Calculated properties

LDA predicts that calciotantite (CaTa₄O₁₁) has an enthalpy of formation of -3.30 eV atom⁻¹. r2SCAN+rVV10 predicts that cubic CaF₂ has an a-axis length of 5.417 Å. Experiment gives it a = 5.463 Å (fluorite type). OFR2 predicts that delta-TiH₂ (No. 225) has an a-axis length of 4.382 Å. In the lab, it shows a = 4.454 Å (high-temperature form, above 37 C). PBE predicts that CdI2-type CoBr₂ has an average volume per atom of 28.6 A^3/atom. vdW-DF3-opt2 predicts that Rb₂AgVS₄ (No. 70) has a computed Eg (direct) of 1.44 eV. r2SCAN+D3 gives K₂WO₄ (No. 12) an average volume per atom of 17.9 A^3/atom. As measured, K2WO4 (C2/m) has a volume of 18.36 Å³/atom (diffraction). r2SCAN gives La3S4 (I-43d) an elastic constant C66 of 28.3 GPa. PBE0 predicts that Bi₂O₂Se (No. 139) has an enthalpy of formation of -0.92 eV atom⁻¹. As measured, it has a formation enthalpy of -437.7 kJ/mol, or -0.9072 eV/atom (298 K, temperature dependence of measured decomposition pressure).